crystal & symmetry & method & result & experimental value \\
\hline
rhombohedral Th$_3$Pd$_2$ intermetallic & R-3, no. 148 & r2SCAN meta-GGA & volume per atom 25.9 Å^3/atom & - \\
orthorhombic NaCuHfSe$_3$ (sodium copper hafnium selenide) & Cmcm, no. 63 & r2SCAN meta-GGA & calculated E$_{gap}$ 0.58 eV & NaCuHfSe3 (P21/m): band gap 1.3 eV (powder, diffuse reflectance) \\